Crystal; Symmetry; System; experiment; Method; Remark; Result
ZrSi5N8; I-4; on the lattice of GeSi5N8; -; r2SCAN; -; calculated lowest direct band-gap energy E_dir 4.065 eV
Li2CoSnS4; Fmm2; -; -; MACE-MPA-0 (machine-learned potential); -; elastic Debye temperature θD 275.8 K
Ru6GeSi2; P-62m, no. 189; -; -; MACE-MPA-0 (machine-learned potential); -; "second-order elastic constant C44 122.7 GPa; Poisson's ratio (Voigt–Reuss–Hill average) 0.346; polycrystalline P-wave velocity 6.152 km/s; transverse elastic wave velocity in the polycrystal 2.987 km/s; elastic Debye temperature θD 415.4 K"
PdSe2; Pbca, no. 61; -; volume 21.20 Å³/atom (diffraction); optB88-vdW; doubtful: the cell's symmetry or starting geometry may have kept it from a lower structure; mean atomic volume 21.0 Å³ per atom
YAl3O6; C2/m; -3.6% biaxial strain in the (001) plane; -; PBE; -; "harmonic mean of the directional hole effective masses 1.186 m_e; ΔE vs. the undeformed cell 33.19 meV atom⁻¹; mean in-plane normal stress in the tension-positive convention -12.87 GPa"
KNaFeF4; I4mm; -1% uniaxial strain along [001]; -; PBEsol; -; mean atomic volume 14.7 Å³ per atom
Sc2MnRh5B2; P4/mbm, no. 127; -; a = 9.342, c = 3.058 Å (298 K); PBE; -; "cell parameter a 9.338 Å; unit-cell parameter c 3.084 Å"
KLaBiTaO6; P4mm, no. 99; -; -; r²SCAN+rVV10; -; harmonic mean of the directional hole effective masses 0.842 m_e